{"compound": "AgGaSe2 (silver gallium diselenide)", "space_group": "P-4m2", "system": "ε_[110] = +2.4%, uniaxial", "method": "r2SCAN meta-GGA", "remark": "without LO-TO splitting", "top zone-centre optical mode [cm⁻¹]": 264, "experiment": "unstrained AgGaSe2 (I-42d): highest zone-centre phonon = 252.1 cm⁻¹ (polarised infrared spectroscopy)"}
{"compound": "SnGe4C", "space_group": "I-4m2", "method": "DFT (PBEsol)", "formation energy [eV/atom]": 0.50}
{"compound": "Cs3AuC4N4", "space_group": "R3c", "method": "vdW-DF-cx", "formation energy [eV/atom]": -0.29}
{"compound": "Hg3Zn3S4Se2", "space_group": "P3m1", "method": "Stillinger-Weber (force field)", "frequency of the lowest Γ-point optical mode (negative values denote imaginary frequencies) [cm⁻¹]": 28.92}
{"compound": "Al5P2Sb3", "space_group": "R3m", "system": "on the lattice of Ga5P2Sb3", "method": "r2SCAN meta-GGA", "computed min. direct gap [eV]": 0.806}
{"compound": "TiTa5C6", "space_group": "P-3m1", "method": "r²SCAN-L", "remark": "doubtful: it includes the strain energy of another functional's geometry", "formation energy [eV/atom]": -0.75}
{"compound": "Sb2O3", "space_group": "P21/c", "system": "-3.6% biaxial strain in the (010) plane, other dimensions held", "method": "evGW0@r²SCAN", "computed min. direct gap [eV]": 3.430, "experiment": "Sb2O3 (Pccn): optical gap = 3.32 eV (taking the transition as direct, at an unstated temperature, by diffuse reflectance, on a powder)"}
{"compound": "NaLiGa2Se4", "space_group": "I-4", "method": "PET-OMAD-S+D3(BJ) (machine-learned potential)", "mean atomic volume [A^3/atom]": 23.6}
{"compound": "Cs4AuCuAs2", "space_group": "C2/m", "method": "r2SCAN meta-GGA", "d_min(As–first shell) [angstrom]": 2.325, "longest center-to-vertex distance in the As coordination polyhedron [angstrom]": 2.506}
{"compound": "In2GaAlSb4", "space_group": "Amm2", "method": "PET-OMAD-S (machine-learned potential)", "frequency of the lowest Γ-point optical mode (negative values denote imaginary frequencies) [cm⁻¹]": 36.11, "directionally averaged lattice thermal conductivity κ_L at 300 K [W/m·K]": 10.12, "directionally averaged lattice thermal conductivity at 300 K without isotope scattering [W/m·K]": 10.19}
{"compound": "La3Zn", "space_group": "P4/mmm", "method": "r2SCAN meta-GGA", "calculated density [g/cc]": 6.297, "average nearest-neighbour interatomic distance [angstrom]": 3.360, "lattice parameter a [angstrom]": 3.792, "unit-cell parameter c [angstrom]": 8.842, "mean distance d_avg of the 8 nearest atoms from the Zn site [angstrom]": 3.230}
{"compound": "Cu4TiTe4", "space_group": "I-42m", "system": "at 4 GPa", "method": "r2SCAN meta-GGA", "mean atomic volume [A^3/atom]": 22.4}